Simulation summary

[DFT (PBEsol)] CsK₂ScP₂O₈ (No. 164): cell volume per atom = 14.6 Å³ per atom [lab value: volume 14.72 Å³/atom (293 K, diffraction)]
[PET-OMAD-S+D3(BJ) (machine-learned potential)] LuCoH₆ (No. 166), +0.75% biaxial strain parallel to (0001): cell volume per atom = 6.7 Å³ per atom
[DFT (PBEsol)] Pt₂CuZn (No. 47): cell volume per atom = 13.6 Å³ per atom
[r2SCAN+D3(BJ)] Zr₂PbGeS₆Se₂ (No. 8): cell volume per atom = 23.7 Å³ per atom
[HSE06 hybrid DFT] LaAuPb (No. 186): cell volume per atom = 27.1 Å³ per atom
[PET-OMat-S (machine-learned potential)] In2AlAsSb2 (P3m1), +2% biaxial strain in the (0001) plane: cell volume per atom = 33.0 Å³ per atom
[DFT-LDA] Nb2W3 (R-3m): cell volume per atom = 16.0 Å³ per atom
[PET-OMat-S (machine-learned potential)] ordered Si₀.₅Ge₀.₅ (No. 187), pressurized to 1.5 GPa: cell volume per atom = 21.5 Å³ per atom
[DFT (PBEsol)] RbSrMg₄ (No. 216): cell volume per atom = 32.6 Å³ per atom
[DFT (PBEsol)] SnGeSi₄ (No. 156), +0.8% strain applied along the [0001] axis: cell volume per atom = 22.7 Å³ per atom
[DFT (PBEsol)] ordered AlAs₀.₈Sb₀.₂ (No. 119): cell volume per atom = 24.1 Å³ per atom
[MACE-MPA-0 (machine-learned potential)] Ag₂CdSiSe₂Te₂ (No. 5): cell volume per atom = 29.5 Å³ per atom
[PBE0] CuBiSe₂ (No. 160): cell volume per atom = 29.7 Å³ per atom
[AM05] orthorhombic OsB₂ (No. 59), -1% biaxial strain parallel to (001): cell volume per atom = 8.9 Å³ per atom [lab value: unstrained OsB2 (Pmmn): volume 9.18 Å³/atom (diffraction)]
[HSE06 hybrid DFT] NaLa₂InTe₄ (No. 10): cell volume per atom = 36.4 Å³ per atom
[DFT-LDA] YbOCl (No. 166), pressurized to 2 GPa: cell volume per atom = 16.6 Å³ per atom
[CHGNet 0.3.0 (machine-learned potential)] Rb₂VCl₃F (No. 71) (remark: not the ground state): cell volume per atom = 27.2 Å³ per atom
[vdW-DF3-opt2] ScPd₅S (No. 123): cell volume per atom = 15.7 Å³ per atom
[DFT (PBEsol)] Ca₂SnSe₃ (No. 71): cell volume per atom = 25.9 Å³ per atom
[HSE06 hybrid DFT] Ag₂ZnSiS₄ (No. 82), +1.6% strain applied along the [110] axis: cell volume per atom = 21.2 Å³ per atom
[DFT (PBEsol)] Heusler TiCu₂In (No. 225): cell volume per atom = 14.6 Å³ per atom [lab value: volume 15.05 Å³/atom (diffraction)]
[DFT-LDA] Sc₃As₂S (No. 71), pressurized to 5 GPa: cell volume per atom = 17.6 Å³ per atom
[r2SCAN meta-GGA] BaMg₄La (No. 216): cell volume per atom = 30.9 Å³ per atom
[MACE-MPA-0 (machine-learned potential)] MgTiIrAl (No. 216), +0.8% biaxial strain parallel to (001): cell volume per atom = 15.4 Å³ per atom